Compound; Space group; Method; Remark; Energy of formation [eV per atom]; experiment
K6Au2Si3Ge5; Pm; DFT-PBEsol; -; -0.22; -
TaWO4; Cmmm; DFT (LDA); doubtful: it includes the strain energy of another functional's geometry; -2.58; -
vacancy-ordered double perovskite Cs2PbCl6; -; PET-OMAD-S+D3(BJ) (machine-learned potential); -; -1.51; -
Sb8Se3S9; Pm; DFT-r2SCAN; doubtful: it includes the strain energy of another functional's geometry; -0.28; -
SnSi2Ge3; P3m1; MACE-MPA-0 (machine-learned potential); -; 0.08; -
orthorhombic InS; Pnnm; optB86b-vdW; doubtful: it includes the strain energy of another functional's geometry; -0.63; formation enthalpy -0.7157 eV/atom (298.15 K)
Cu2AgTaS2Te2; P2; PET-OMat-S (machine-learned potential); -; -0.44; -
B2 CoFe; -; DFT-r2SCAN; -; -0.24; -
InB2N3; P6_3/mcm; rev-vdW-DF2; -; -0.57; -
HfZrSe4; P2_1/m; DFT-r2SCAN; -; -1.47; -
Ru2GeSi; P2_1; MACE-MPA-0 (machine-learned potential); -; -0.47; -
HgZnSe2O8; Pm; PW91; -; -0.64; -
BiSbSeTe2; R3m; DFT-r2SCAN; doubtful: it includes the strain energy of another functional's geometry; -0.25; -
Ba3PbS4O12; Pm; DFT-PBEsol; -; -2.04; -
WAs2; C2/m; PET-OMat-S (machine-learned potential); -; -0.06; -
YNbN2S; P-6m2; PET-OMat-S (machine-learned potential); -; -1.37; -
Ge3Si3N8; Imm2; DFT-PBEsol; -; -0.63; -
GeSb2Te4; R3m; DFT-PBE; doubtful: it includes the strain energy of another functional's geometry; -0.11; GeSb2Te4 (phase not stated): formation enthalpy -92 kJ/mol
lautite (CuAsS); -; DFT (LDA); doubtful: it includes the strain energy of another functional's geometry; -0.19; formation enthalpy -64.11 kJ/mol (298 K, EMF with Cu+ solid electrolyte)
Mo6C5; C2/m; SevenNet-l3i5 (machine-learned potential); -; -0.02; -
In2ScSbSe3Te3; Imm2; rSCAN; doubtful: it includes the strain energy of another functional's geometry; -0.52; -
Mg2CdZn3O6; Pmmm; MACE-MPA-0 (machine-learned potential); -; -1.81; -
spinel MgSc2Se4; -; DFT-PBEsol; -; -1.57; -
ReSTe; F-43m; DFT-r2SCAN; -; -0.44; -